Calculated properties

* AgAlTe2 [R-3m]: DFT (PBE) (remark: without LO-TO splitting) highest phonon wavenumber at q = 0 (without LO–TO splitting) 260 cm⁻¹
* tetragonal ordered Hg0.5Zn0.5Te [P-4m2, No. 115], -4.5% [001] uniaxial strain: Stillinger-Weber (force field) (remark: without LO-TO splitting) highest phonon wavenumber at q = 0 (without LO–TO splitting) 263 cm⁻¹
* CuAu-ordered InGaP2 [P-4m2]: SevenNet-l3i5+D3(BJ) (machine-learned potential) (remark: without LO-TO splitting) highest phonon wavenumber at q = 0 (without LO–TO splitting) 348 cm⁻¹ [measured: InGaP2 (alloy, F-43m): highest zone-centre phonon 372 cm⁻¹ (infrared transmission)]
* cubic ordered Cs0.25K0.75 [Fm-3m, No. 225]: DFT (PBE) (remark: without LO-TO splitting) highest phonon wavenumber at q = 0 (without LO–TO splitting) 65 cm⁻¹
* trigonal yttrium oxysulfide: DFT (PBEsol) (remark: without LO-TO splitting) highest phonon wavenumber at q = 0 (without LO–TO splitting) 461 cm⁻¹
* tetragonal WSi2 [I4/mmm], -2.4% biaxial strain in the (001) plane: DFT (PBE) (remark: without LO-TO splitting) highest phonon wavenumber at q = 0 (without LO–TO splitting) 431 cm⁻¹ [measured: WSi2 (I4/mmm): highest zone-centre phonon 450 cm⁻¹ (film, Raman scattering)]
* hexagonal gallium nitride, +1.2% [1-100] uniaxial strain: DFT (PBEsol) (remark: without LO-TO splitting) highest phonon wavenumber at q = 0 (without LO–TO splitting) 674 cm⁻¹ [measured: unstrained GaN (P63mc): highest zone-centre phonon 692 cm⁻¹ (300 K, inelastic x-ray scattering)]
* β-AlNi: CHGNet 0.3.0 (machine-learned potential) (remark: without LO-TO splitting) highest phonon wavenumber at q = 0 (without LO–TO splitting) 145 cm⁻¹
* 2H-silicon carbide [P63mc, No. 186], -0.5% [0001] uniaxial strain: PET-OMAD-S (machine-learned potential) (remark: without LO-TO splitting) highest phonon wavenumber at q = 0 (without LO–TO splitting) 845 cm⁻¹ [measured: unstrained SiC (3C (zinc blende), F-43m): highest zone-centre phonon 797.5 cm⁻¹ (292 K, FTIR reflectance)]
* rhombohedral C5Hf8 [R-3m, No. 166]: SevenNet-l3i5 (machine-learned potential) (remark: without LO-TO splitting) highest phonon wavenumber at q = 0 (without LO–TO splitting) 642 cm⁻¹
* SnGeSTe [R3m]: DFT (PBEsol) (remark: without LO-TO splitting) highest phonon wavenumber at q = 0 (without LO–TO splitting) 194 cm⁻¹
* In2Sb2SeTe5 [Cm]: PET-OMAD-S (machine-learned potential) (remark: without LO-TO splitting) highest phonon wavenumber at q = 0 (without LO–TO splitting) 166 cm⁻¹
* Mg4Zn3O7 [R3m]: MACE-MPA-0 (machine-learned potential) (remark: without LO-TO splitting) highest phonon wavenumber at q = 0 (without LO–TO splitting) 573 cm⁻¹
* tetragonal ordered Zn2Sn0.5Si0.5O4 [I-4, No. 82], under biaxial strain of -1.5% in the (110) plane: PET-OMat-S (machine-learned potential) (remark: without LO-TO splitting) highest phonon wavenumber at q = 0 (without LO–TO splitting) 843 cm⁻¹
* wurtzite aluminum nitride: MACE-MPA-0 (machine-learned potential) (remark: without LO-TO splitting) highest phonon wavenumber at q = 0 (without LO–TO splitting) 723 cm⁻¹ [measured: AlN (F-43m): highest zone-centre phonon 646 cm⁻¹ (film, infrared spectroscopic ellipsometry)]
* MoPt2-type Ni2V, -2% [100] uniaxial strain: DFT (PBEsol) (remark: without LO-TO splitting) highest phonon wavenumber at q = 0 (without LO–TO splitting) 284 cm⁻¹